DFT (PBEsol) gives ordered CuGa₁.₅Al₁.₅ (P4̄m2, No. 115) (using the Ag₂Ga₃Al₃ cell parameters) a DOS within ~0.2 eV of E_F of 0.371 states/eV per atom.

DFT (PBEsol) gives Zn₃Pt₃Si₂ (Pmmm, No. 47) (8 GPa) (remark: doubtful: the k-mesh, or the interpolation on it, may be too coarse) a DOS within ~0.2 eV of E_F of 0.275 states/eV per atom.

r2SCAN meta-GGA gives WTiSi₂ (Pmc2₁, No. 26) ([010] axis strained uniaxially by -1.5%) a DOS within ~0.2 eV of E_F of 0.662 states/eV per atom, an E(ε) − E(0) of 3.977 meV per atom and an axial stress under uniaxial loading (tensile positive) of -5.818 GPa.

DFT-LDA gives AuInO2 (P4mm) (on the lattice of AuGaO2) a DOS within ~0.2 eV of E_F of 0.676 states/eV per atom and a mean Fermi velocity ⟨v_F⟩ of 2.137 10⁵ m/s.

r2SCAN meta-GGA predicts that NbReSi4 (C2/m) has a DOS within ~0.2 eV of E_F of 0.161 states/eV per atom.

optB88-vdW predicts that MnP-type PdGe (Pnma, No. 62) (ε_biax = +1% in the (010) plane) has a DOS within ~0.2 eV of E_F of 0.299 states/eV per atom.

DFT (PBE) predicts that ZrMoGeSi3 (Amm2) (on the lattice of WMoGeSi3) has a DOS within ~0.2 eV of E_F of 0.378 states/eV per atom.

r2SCAN meta-GGA predicts that ordered Ge₀.₅Sn₀.₅Ta₂C₂ (P3m1, No. 156) has a DOS within ~0.2 eV of E_F of 0.261 states/eV per atom.

DFT (PBEsol) gives K₂TeBrF₆ (Fm3̄m, No. 225) (1 GPa) a DOS within ~0.2 eV of E_F of 0.359 states/eV per atom.

r2SCAN+rVV10 gives Sr₂TiNbO₆ (P4/mmm, No. 123) a DOS within ~0.2 eV of E_F of 0.203 states/eV per atom.

DFT (PBE) gives LiDyS2 (R-3m) a DOS within ~0.2 eV of E_F of 1.183 states/eV per atom, a mean Fermi velocity ⟨v_F⟩ of 0.596 10⁵ m/s, a DOS spin polarization near E_F of -99.89 % and a highest spin moment of any atom of 4.750 μB.

DFT (PBE) predicts that K2TaNbS6 (P4/mmm) (remark: doubtful) has a DOS within ~0.2 eV of E_F of 0.325 states/eV per atom.

DFT-LDA predicts that C15 TaV2 (Fd-3m) has a DOS within ~0.2 eV of E_F of 1.296 states/eV per atom.

DFT (PBE) predicts that Sc₂SeTe₂ (P6̄m2, No. 187) (remark: doubtful) has a DOS within ~0.2 eV of E_F of 0.060 states/eV per atom.

r2SCAN meta-GGA gives hcp Ru (P63/mmc) (at 6 GPa) a DOS within ~0.2 eV of E_F of 0.742 states/eV per atom and a mean Fermi velocity ⟨v_F⟩ of 6.997 10⁵ m/s.

DFT (PBE) predicts that TaNbAsP (Imm2) (-3% biaxial strain in the (010) plane) has a DOS within ~0.2 eV of E_F of 0.147 states/eV per atom.

r2SCAN meta-GGA predicts that NiAs-type CrSe (P6₃/mmc, No. 194) (remark: not the ground state) has a DOS within ~0.2 eV of E_F of 0.341 states/eV per atom, a mean Fermi velocity ⟨v_F⟩ of 3.470 10⁵ m/s, a DOS spin polarization near E_F of 98.19 % and a highest spin moment of any atom of 3.889 μB. Measurements on it find an ordered moment of 2.9 μB (powder, for Cr, in the basal plane, neutron diffraction).

DFT (PBEsol) predicts that BaEuV₂O₆ (P4/mmm, No. 123) (remark: doubtful) has a DOS within ~0.2 eV of E_F of 0.798 states/eV per atom and a DOS spin polarization near E_F of 55.80 %.

rSCAN predicts that W₂Ag (P3̄m1, No. 164) has a DOS within ~0.2 eV of E_F of 0.734 states/eV per atom and a mean Fermi velocity ⟨v_F⟩ of 4.352 10⁵ m/s.

PBE+D3(BJ) predicts that Hf₂ZrSe₄Te₂ (C2/m, No. 12) has a DOS within ~0.2 eV of E_F of 0.175 states/eV per atom.

optB88-vdW predicts that RuCo (R3̄m, No. 166) (using the RuIr cell parameters) has a DOS within ~0.2 eV of E_F of 1.856 states/eV per atom, a mean Fermi velocity ⟨v_F⟩ of 3.235 10⁵ m/s, a DOS spin polarization near E_F of -19.23 % and a highest spin moment of any atom of 1.504 μB.

DFT (PBE) gives HfTa₂O₆ (P3̄m1, No. 164) a DOS within ~0.2 eV of E_F of 0.330 states/eV per atom.

rev-vdW-DF2 predicts that Cr₂PBr₂I (Pmm2, No. 25) (FM spin arrangement) has a DOS within ~0.2 eV of E_F of 0.317 states/eV per atom, a DOS spin polarization near E_F of 99.93 % and a highest spin moment of any atom of 3.211 μB.

DFT (PBE) predicts that CsLa2CAs (P4mm) (on the lattice of CsY2CAs) has a DOS within ~0.2 eV of E_F of 0.505 states/eV per atom.

DFT-LDA gives B3 TiN a DOS within ~0.2 eV of E_F of 0.429 states/eV per atom and a mean Fermi velocity ⟨v_F⟩ of 5.108 10⁵ m/s.

DFT (PBE) predicts that CaIr₂ (Fd3̄m, No. 227) (using the SrIr₂ cell parameters) has a DOS within ~0.2 eV of E_F of 1.097 states/eV per atom.

RPBE predicts that ordered Sn₀.₅Si₀.₅ (Pmma, No. 51) has a DOS within ~0.2 eV of E_F of 0.118 states/eV per atom.

r2SCAN meta-GGA gives AgCu2Al3 (P2/m) a DOS within ~0.2 eV of E_F of 0.293 states/eV per atom.

vdW-DF-C09 predicts that HfZrN2 (Pmmn) has a DOS within ~0.2 eV of E_F of 0.234 states/eV per atom.

DFT (PBEsol) predicts that Zr3Mn (Cmmm) (on the lattice of Ti3Mn) has a DOS within ~0.2 eV of E_F of 1.062 states/eV per atom and a mean Fermi velocity ⟨v_F⟩ of 3.565 10⁵ m/s.

DFT-LDA gives ordered PtS₀.₅Se₁.₅ (P3m1, No. 156) (remark: doubtful) a DOS within ~0.2 eV of E_F of 0.208 states/eV per atom.

DFT (PBE) predicts that ordered Ta₀.₅Nb₀.₅Co₃ (P6̄m2, No. 187) (ε_biax = +2.4% in the (0001) plane) has a DOS within ~0.2 eV of E_F of 1.027 states/eV per atom.